## Cs2PtBr6 [Fm-3m]
DFT-PBE results
volumetric mass density: 4.62 g/cc
signed distance to the hull of all other phases (positive above): -109 meV per atom
cohesive energy of the solid: 2.76 eV atom⁻¹

## cubic Li3Bi [Fm-3m]
HSEsol results
E_f: -0.65 eV atom⁻¹
observed: formation enthalpy -230 kJ/mol

## ScGaCl2F4 [P1], without spin polarization
r²SCAN+U results
theoretical band gap: 4.91 eV

## K2PdBrF3 [Amm2]
DD-r²SCANH with spin-orbit coupling results
theoretical band gap: 4.31 eV

## LuCd3 [Cmcm]
DFT (r2SCAN) results
magnetic moment: 0.00 μB per atom

## AuPO3 [Ima2]
hybrid DFT (HSE06) results
theoretical band gap: 3.48 eV

## Fe2Ga2GeN5 [P1]
DFT (r2SCAN) results
V/N: 11.4 A^3/atom

## FePSe3 [R-3]
r²SCAN+rVV10 results
theoretical band gap: 0.70 eV
observed: optical gap 1.3 eV (at an unstated temperature, on a bulk crystal)